ordered Hg0.25Zn0.75Te in No. 26 / r²SCAN+rVV10 / magnetization M: 0.00 μB/atom
K3PtO4 in Pnnm / r²SCAN (remark: the crystal is unstable) / decomposition energy per O2 released: -0.37 eV per molecule
LiCu2SbS4 in No. 121 / HSE06+D3 / magnetization M: 0.00 μB/atom
(101)-oriented CuInTe2 surface in No. 122 / r²SCAN+rVV10 / specific surface energy: 0.53 J m⁻²
ScInTe2 in R-3m / r²SCAN+rVV10 / calculated band-gap energy: 0.00 eV
Li27O13 in Fm-3m, no spin / r²SCAN / E_f: -1.92 eV/atom
KSr15MgAl7Nb8O46(O2) in Cm / r²SCAN / E_f: -3.18 eV/atom
MnW16ReS36 in No. 6 / r²SCAN+rVV10 / mass per unit volume: 7.38 g/cm³ / formation energy with respect to competing phases: 35 meV per atom / E_coh per atom: 5.61 eV/atom
NaVN2 in No. 155 / r²SCAN / bulk elastic modulus: 79 GPa
ordered ZnSe0.2S0.8 in No. 119 / r²SCAN, without spin-orbit coupling, over all directions / electron effective mass m*: 0.19 m0
Hf12Al4C7 in No. 164 / r²SCAN / E_f: -0.83 eV/atom
CrSi2P4 in No. 160 / r²SCAN / magnetization M: 0.00 μB/atom
Bi2S3 in No. 165 / rev-vdW-DF2 / interlayer slip barrier per unit area: 0.59 meV Å⁻² / interlayer slip barrier (harder-to-shear interface if there are two): 0.59 meV Å⁻²
Cd2(C4H3O2N2)2(C2O4)·2H2O in No. 14 / HSE06 / calculated band-gap energy: 4.42 eV
(010)-oriented ordered CaTe0.5Se0.5 surface in No. 59 / r²SCAN+rVV10 / VBM depth below vacuum: 4.69 eV
(010)-oriented Pd4Si surface in No. 65 / r²SCAN / work function φ: 4.80 eV
MgBe6N4 in No. 166 / r²SCAN / magnetization M: 0.00 μB/atom
Zr15Ag2Hg2Sb in No. 166, point defect V_Hg^0 / r²SCAN+rVV10 / vacancy-induced change in total magnetic moment: 0.00 μ_B
KBaWN3 in No. 64 / HSE06 / calculated minimum direct band gap: 3.10 eV / calculated band gap with SOC: 3.03 eV / mass per unit volume: 5.54 g/cm³ / formation energy with respect to competing phases: -98 meV per atom
Rb2VSe3 in No. 12 / r²SCAN+rVV10 / lowest energy among non-FM spin configurations, referenced to FM: -90.6 meV per magnetic atom
inverse perovskite Ba3GeO in No. 62 / HSE06 / calculated band-gap energy: 0.58 eV; vs observed: band gap = 0.58 eV (orthorhombic inverse perovskite, ceramic, 300 K, diffuse reflectance)
Ti2RuO6 in No. 51 / r²SCAN / maximum atomic magnetic moment μ_max: 0.94 μ_B / spontaneous magnetization: 0.01 T / magnitude of the spin polarization at the Fermi level: 35 %
TaPd10Cu4 in No. 12 / r²SCAN / E_f: -0.14 eV/atom
(011)-oriented Sr2NiBi surface in No. 62 / PBEsol / work function φ: 2.36 eV